Simulation summary

Compound  Symmetry  System  Functional  Result  measured
zinc-blende gallium nitride  -  -  PBE  a-axis length 4.549 angstrom; mass per unit volume 5.907 g/cm3; mean nearest-neighbour (NN) spacing 1.970 angstrom  a = 4.511 Å (cubic (c-GaN), 300 K), density 6.095 g/cm³ (zincblende)
orthorhombic Fe3Pt2Ni3  Pmmm, #47  ε_biax = +1% in the (010) plane  PBEsol  a-axis length 3.669 angstrom; unit-cell parameter b 3.626 angstrom; lattice constant c 7.302 angstrom; mass per unit volume 12.54 g/cm3; mean nearest-neighbour (NN) spacing 2.571 angstrom; shortest Pt–neighbor distance in the first coordination shell 2.566 angstrom  -
NbOBrI  -  nanosheet  PBEsol  a-axis length 3.860 angstrom; unit-cell parameter b 7.274 angstrom; mean nearest-neighbour (NN) spacing 2.286 angstrom; z_max − z_min of the atomic positions 4.176 angstrom; shortest I–neighbor distance in the first coordination shell 2.859 angstrom; first-shell I bond distance (max.) 2.859 angstrom  -
orthorhombic HfNb3O8  Immm, #71  ε_biax = +3.6% in the (010) plane  r2SCAN  a-axis length 6.274 angstrom; unit-cell parameter b 6.691 angstrom; lattice constant c 7.216 angstrom; mass per unit volume 6.416 g/cm3; mean nearest-neighbour (NN) spacing 2.052 angstrom; shortest O–neighbor distance in the first coordination shell 2.021 angstrom  -
Au3PdSn4  P2/m  -2% uniaxial strain along [100]  PBE  a-axis length 5.585 angstrom; unit-cell parameter b 4.341 angstrom; lattice constant c 7.530 angstrom; mass per unit volume 10.66 g/cm3; mean nearest-neighbour (NN) spacing 2.798 angstrom; shortest Au–neighbor distance in the first coordination shell 2.792 angstrom  -
Mn3GaN  Pm-3m  no spin  PBEsol  a-axis length 3.714 angstrom; mass per unit volume 8.057 g/cm3; mean nearest-neighbour (NN) spacing 2.011 angstrom  Mn3GaN (perovskite type, Pm-3m): a = 3.903 Å (powder, 293 K)
orthorhombic ordered GeS0.5Se0.5  Pmn2_1, #31  ε_biax = +1.5% in the (010) plane  rev-vdW-DF2  a-axis length 3.842 angstrom; unit-cell parameter b 21.48 angstrom; lattice constant c 4.429 angstrom; mass per unit volume 4.657 g/cm3; mean nearest-neighbour (NN) spacing 2.505 angstrom; shortest Ge–neighbor distance in the first coordination shell 2.438 angstrom  -
rhombohedral Sn4GeSeTe4  R3m, #160  -  PBEsol  a-axis length 4.338 angstrom; lattice constant c 53.66 angstrom; mass per unit volume 6.477 g/cm3; mean nearest-neighbour (NN) spacing 2.992 angstrom; shortest Ge–neighbor distance in the first coordination shell 2.914 angstrom; first-shell Ge bond distance (max.) 2.972 angstrom  -
AgCrSSe  R3m  +1% uniaxial strain along [0001]  PBEsol  a-axis length 3.566 angstrom; lattice constant c 20.57 angstrom; mass per unit volume 5.959 g/cm3; mean nearest-neighbour (NN) spacing 2.417 angstrom; shortest Ag–neighbor distance in the first coordination shell 2.394 angstrom; first-shell Ag bond distance (max.) 2.394 angstrom  -
Y2Mn12As7  P-3  -  PBE  a-axis length 9.921 angstrom; lattice constant c 3.665 angstrom  -
orthorhombic Hf2ZrNbO8  Amm2, #38  -  PBEsol  a-axis length 3.556 angstrom; unit-cell parameter b 7.112 angstrom; lattice constant c 10.21 angstrom; mass per unit volume 8.609 g/cm3; mean nearest-neighbour (NN) spacing 2.051 angstrom; shortest Nb–neighbor distance in the first coordination shell 2.019 angstrom  -
V3Cr3Ga2  Pmm2  -  PBE  a-axis length 4.706 angstrom; unit-cell parameter b 4.708 angstrom; lattice constant c 4.675 angstrom; mass per unit volume 7.186 g/cm3; mean nearest-neighbour (NN) spacing 2.380 angstrom  -
W3Mo5N8  P-6m2  -2.25% biaxial strain in the (0001) plane  r2SCAN  a-axis length 2.783 angstrom; lattice constant c 23.28 angstrom; mass per unit volume 12.16 g/cm3; mean nearest-neighbour (NN) spacing 2.143 angstrom; shortest Mo–neighbor distance in the first coordination shell 2.120 angstrom; first-shell Mo bond distance (max.) 2.203 angstrom  -
trigonal Cu2SbBr  P3m1, #156  -  PBE+D3(BJ)  a-axis length 4.007 angstrom; lattice constant c 20.13 angstrom; mass per unit volume 5.851 g/cm3; mean nearest-neighbour (NN) spacing 2.458 angstrom; shortest Cu–neighbor distance in the first coordination shell 2.380 angstrom; first-shell Cu bond distance (max.) 2.976 angstrom  -
trigonal AuCrTe2  P-3m1, #164  ε_biax = +1% in the (11-20) plane  PBE  a-axis length 4.341 angstrom; lattice constant c 5.960 angstrom; mass per unit volume 8.706 g/cm3; mean nearest-neighbour (NN) spacing 2.850 angstrom; shortest Te–neighbor distance in the first coordination shell 2.807 angstrom; first-shell Te bond distance (max.) 3.017 angstrom  -
cubic Co3CuGa  P2_13, #198  -  PBE  a-axis length 6.193 angstrom  -
trigonal CaCdZnSb2  P3m1, #156  ε_biax = +1% in the (0001) plane  PBEsol  a-axis length 4.567 angstrom; lattice constant c 7.374 angstrom; mass per unit volume 5.751 g/cm3; mean nearest-neighbour (NN) spacing 2.866 angstrom; shortest Ca–neighbor distance in the first coordination shell 3.191 angstrom; first-shell Ca bond distance (max.) 3.204 angstrom  -
tetragonal Fe3CoNi2  P4/mmm, #123  -  PBE  a-axis length 2.517 angstrom; lattice constant c 10.71 angstrom; mass per unit volume 8.418 g/cm3; mean nearest-neighbour (NN) spacing 2.517 angstrom; shortest Ni–neighbor distance in the first coordination shell 2.517 angstrom; first-shell Ni bond distance (max.) 2.523 angstrom  -
trigonal HfGe2SiO8  P3, #143  -  PBE  a-axis length 5.402 angstrom; lattice constant c 9.458 angstrom; mass per unit volume 3.333 g/cm3; mean nearest-neighbour (NN) spacing 1.716 angstrom; shortest Ge–neighbor distance in the first coordination shell 1.735 angstrom; first-shell Ge bond distance (max.) 1.770 angstrom  -
FeAsS  P21/c  -  PBEsol  a-axis length 5.661 angstrom; unit-cell parameter b 5.593 angstrom; lattice constant c 5.684 angstrom; mass per unit volume 6.492 g/cm3; mean nearest-neighbour (NN) spacing 2.224 angstrom; angle β between the conventional lattice vectors a and c 112.2 °  a = 5.761, b = 5.684, c = 5.767 Å (single crystal, 298 K, single-crystal X-ray diffraction, on the paper's own axes), density 6.1 g/cm³ (arsenopyrite, 298 K)
orthorhombic ordered W0.5Mo0.5N  Pmc2_1, #26  -  PBEsol  a-axis length 2.837 angstrom; unit-cell parameter b 4.933 angstrom; lattice constant c 5.672 angstrom; mass per unit volume 12.88 g/cm3; mean nearest-neighbour (NN) spacing 2.146 angstrom; shortest W–neighbor distance in the first coordination shell 2.139 angstrom  -
trigonal YGa2Al3N6  P3m1, #156  -  PBE  a-axis length 3.252 angstrom; lattice constant c 15.93 angstrom; mass per unit volume 4.476 g/cm3; mean nearest-neighbour (NN) spacing 1.951 angstrom; shortest Ga–neighbor distance in the first coordination shell 1.982 angstrom; first-shell Ga bond distance (max.) 1.990 angstrom  -
monoclinic SrLaFe4O7  C2, #5  -  PBE+U  a-axis length 8.873 angstrom; unit-cell parameter b 9.366 angstrom; lattice constant c 6.309 angstrom; angle β between the conventional lattice vectors a and c 133.3 °  -
tetragonal ordered Si0.5Sn0.5  I-4m2, #119  -  PBEsol  a-axis length 5.300 angstrom; lattice constant c 2.992 angstrom; mass per unit volume 5.800 g/cm3; mean nearest-neighbour (NN) spacing 2.754 angstrom  -